First-principles data

| formula | symmetry | case | observed | theory | calculated band gap [eV] |
|---|---|---|---|---|---|
| Al₃Cu₄ | R3 | - | Al3Cu4 (monoclinic): band gap 0 eV (metallic, no gap) | GGA-PBEsol | 0.00 |
| ZrCuAl | P-62m | (10-10) surface, 22.7 Å film | - | HSE | 0.00 |
| HKSn | P2₁/m | (010) slab, 6.9 Å film | - | r²SCAN | 1.53 |
| Nb₂O₆Sc | P2₁/c | - | - | HSE | 0.00 |
| In₂La₆Sb | P6̄2m | - | - | GGA-PBEsol | 0.00 |
| CHf₂Zn | Cmcm | (001) slab, 4.5 Å film | - | HSE | 0.00 |
| C₂Nb₃P₂Ti | P3m1 | (112̄0) slab, 6.5 Å film | - | HSE | 0.00 |
| PtTeY₂ | R3m | (112̄0) slab, 12.4 Å film | - | HSE | 0.00 |
| Hf₃S₄Se₆Zr₂ | Cm | - | - | rVV10 | 0.51 |
| Au₄RuSc₅ | P4/mmm | (110) slab, 9.3 Å film | - | r2SCAN+SOC | 0.00 |
| Rb3RhH6 | Fm-3m | (110) surface, 12.2 Å film | - | r2SCAN+rVV10 | 2.45 |
| N₃V₄ | I4/mmm | (100) slab, 4.0 Å film | - | HSE | 0.00 |
| barium zincate (BaZnO₂) | Pna2₁ | (100) slab, 15.8 Å film | - | HISS | 3.51 |
| Au3InSb2 | I4/mmm | (110) surface, 5.6 Å film | - | HSE | 0.00 |
| OTi₁₂Zr₆ | R3̄m | - | - | HISS | 0.00 |
| VNICl3 | P-1 | sheet, 1 layer | - | HSE06+D3 | 2.55 |
| BCuS₂ | P2₁ | - | BCuS2 (I-42d): band gap 3.61 eV (powder, UV-Vis diffuse reflectance) | HSE | 2.04 |
| Au₄HfSc | C2/m | (010) slab, 8.8 Å film | - | HSE12s | 0.00 |
| Cd₂SeTe | Cm | - | - | HSE | 1.31 |
| Au₇Cu₂ | P6̄2m | - | - | r²SCAN | 0.00 |
| S₂SnSr | Cm | - | - | GW (G0W0@PBE) | 0.79 |
| As₃Ga₃In₃P₂Sb | P1 | - | - | HSE | 0.73 |
| scheelite-type cesium pertechnetate | I4₁/a | (100) slab, 9.0 Å film | - | HSE12s | 4.75 |
| B₄HfZr | P6/mmm | (112̄0) slab, 6.3 Å film | - | HISS+SOC | 0.00 |